1. FePS (space group P21/c): DFT (r2SCAN) formation energy -0.46 eV per atom
2. LaY7Cr8Te8O48 (space group P-1): r2SCAN+U formation energy -2.41 eV per atom
3. sodium gallium telluride NaGaTe2 (space group I4/mcm, no. 140): DFT (r2SCAN) formation energy -0.72 eV per atom
4. silver bismuth fluoride AgBiF4 (space group I41/amd, no. 141): r2SCAN+rVV10 formation energy -2.15 eV per atom
5. trigonal manganese bismuth selenide: r2SCAN+rVV10 formation energy -0.56 eV per atom
6. Lu3Ru2Cd intermetallic (space group P4/mmm, no. 123): r2SCAN+rVV10 formation energy -0.49 eV per atom
7. Zr7SnMo16O64 (space group C2/m): rev-vdW-DF2 formation energy -2.40 eV per atom
8. PdMg7Cu16Ge8Te32 (space group I-42m, no. 121): r2SCAN+rVV10 formation energy -0.28 eV per atom
9. strontium gallium telluride SrGa2Te4 (space group Cccm, no. 66): DFT (r2SCAN) formation energy -0.89 eV per atom
10. TaTiSbO6 (space group Pna21, no. 33): DFT (r2SCAN) formation energy -2.67 eV per atom
11. hafnium niobium oxide HfNbO4 (space group I41md, no. 109): DFT (r2SCAN) formation energy -3.21 eV per atom
12. rock-salt NaBr (space group Fm-3m): r2SCAN+rVV10 formation energy -1.80 eV per atom [measured: formation enthalpy = -359.8 kJ/mol (B1, 298 K)]
13. bismuth selenide Bi3Se4 (space group R-3m, no. 166): r2SCAN+D4 formation energy -0.34 eV per atom [measured: formation enthalpy = -204.5 kJ/mol, or -0.3028 eV/atom (powder, 298 K, EMF of concentration cells)]
14. CdGa4As4S (space group R3m): DFT (r2SCAN) formation energy -0.52 eV per atom
15. lutetium iron germanide Lu3Fe2Ge7 (space group Cmmm, no. 65): DFT (r2SCAN) formation energy -0.39 eV per atom
16. Sr2GeSe4 (space group Ama2, no. 40): r2SCAN+rVV10 formation energy -1.51 eV per atom